Computed values

Formula, Space group, Case, lab value, Functional, Remark, Formation energy [eV/atom]
spinel iron thiochromite, -, -, "formation enthalpy = -488 kJ/mol (at 298 K, by galvanic cell measurements)", MACE-MPA-0 (machine-learned potential), -, -0.55
ScBi₂InO₆, "R3̄, no. 148", -, -, PBEsol, -, -1.93
ScCo₆InN₂, "P4/mmm, no. 123", -, -, r²SCAN, doubtful: it includes the strain energy of another functional's geometry, -0.17
dolomite-type CaB₂SnO₆, -, -, -, r²SCAN, -, -2.66
Sc₈Se₃Te, "P3m1, no. 156", -, -, r2SCAN+D3(BJ), -, -1.06
lutetium disilicate (Lu₂Si₂O₇), "P2₁/m, no. 11", -, -, vdW-DF-cx, doubtful: it includes the strain energy of another functional's geometry, -3.29
Hg₅Se₄Te, "I4̄m2, no. 119", -, -, PBE, -, -0.19
HfZrV₂Si₄, "Pm, no. 6", -, -, PBEsol, -, -0.68
Co₃Ti₂Si₄, "P3̄m1, no. 164", -, -, PBE, doubtful: it includes the strain energy of another functional's geometry, -0.37
SnGeS₄, "Cmmm, no. 65", -, -, r²SCAN, -, -0.16
BaZn₄Si₃, "P4/mmm, no. 123", -, -, SevenNet-l3i5 (machine-learned potential), -, -0.18
NaZnHF₂, "Pmmm, no. 47", -, -, PBEsol, -, -1.66
hexagonal Ni₂In, "P6₃/mmc, no. 194", -, -, SevenNet-0 (machine-learned potential), -, -0.05
TaWS₃Se, "P3m1, no. 156", -, -, LDA, doubtful: it includes the strain energy of another functional's geometry, -1.00
ScBi₂FeO₆, "R3, no. 146", -, -, LAK, doubtful: it includes the strain energy of another functional's geometry, -2.08
SrCaHfMnO6, Pmmm, -, -, PBEsol, -, -2.88
ZrTiTaN₃, "P3̄m1, no. 164", "P3̄m1 chemical order, 33% hetero-pairs", -, PBEsol, -, -1.67
In7Sb5As2, R3m, -, -, PET-OMAD-S (machine-learned potential), -, -0.09
AuCuSn₂, "Pmma, no. 51", -, -, LDA, -, -0.02
Pd₄GeSi₃, "P2₁/m, no. 11", -, -, PBE, -, -0.50
Pb₂PTaO₆, "Amm2, no. 38", -, -, LDA, doubtful: it includes the strain energy of another functional's geometry, -2.12
ZnPbSeTe, "P3m1, no. 156", -, -, PW91, doubtful: it includes the strain energy of another functional's geometry, -0.39
TiPS3, -, sheet, -, PBEsol, -, -0.77
Ba₂SrTi₃O₉, "Cmmm, no. 65", -, -, r²SCAN, -, -3.46
Ba₃CaV₄O₁₂, "Pmmm, no. 47", -, -, PBE+U, -, -2.86
Zn₂SSe, "P3m1, no. 156", -, -, PBEsol, -, -0.73
Ba2CoB6O12, R-3, -, -, PBEsol, -, -2.48
WRe₃B₈, "Imm2, no. 44", -, -, PET-OMAD-S (machine-learned potential), -, -0.45
PtCoSi4, R-3m, -, -, SevenNet-l3i5 (machine-learned potential), -, -0.49
NbTa₂ReSe₈, "P3m1, no. 156", -, -, optB88-vdW, -, -0.66
Cs₂ScTa₂O₈, "P4/mmm, no. 123", -, -, r²SCAN, doubtful: it includes the strain energy of another functional's geometry, -2.56
Ta2MoSi6, C222, -, -, MACE-MPA-0 (machine-learned potential), -, -0.48